DFT results

MgZnO2 in Pm by PBEsol => calculated widest gap near the Fermi level 1.572 eV, calculated gap between filled and empty levels 1.572 eV; vs experiment: Mg0.5Zn0.5O (alloy): band gap 4.5 eV (film, metastable solid solution)
ordered SrS0.25Se0.75 in R-3m, P_S center, 1/4 substitution by PBE => net spin moment of the cell 1 μB, largest spin moment on one atom 0.293 μB
Al2CuAu(001) surface in P21/m, 18.9 Å thin film by PBEsol => work function 4.56 eV
Sn3SiC4 in P-43m by PBEsol => Vickers hardness (empirical estimate) 15.39 GPa, longitudinal speed of sound in a polycrystal 6.802 km/s, transverse speed of sound in a polycrystal 4.035 km/s, elastic Debye temperature 547.7 K
Ru2LaAs2 in I4/mmm by r²SCAN => lattice constant a 4.174 Å, lattice constant c 10.96 Å; vs experiment: a = 4.183, c = 10.59 Å (polycrystal)
Cd4Se3S in Pm-3m, neutral Se-on-S antisite, 32-atom cell, from the pure elements by PBEsol (remark: doubtful: it includes the strain energy of another functional's geometry) => defect formation energy 0.04 eV
Th2S3-type Ti2O3(100) surface, 11.8 Å thin film by PBE => work function 4.56 eV; vs experiment: Ti2O3 (R-3c): work function 3.9 eV (single crystal, (10-12) face, UHV cleaved)
Ge2ScGaTe5 in P3m1 by SevenNet-l3i5 (machine-learned potential) (remark: doubtful: it includes the strain energy of another functional's geometry) => energy of formation -0.42 eV/atom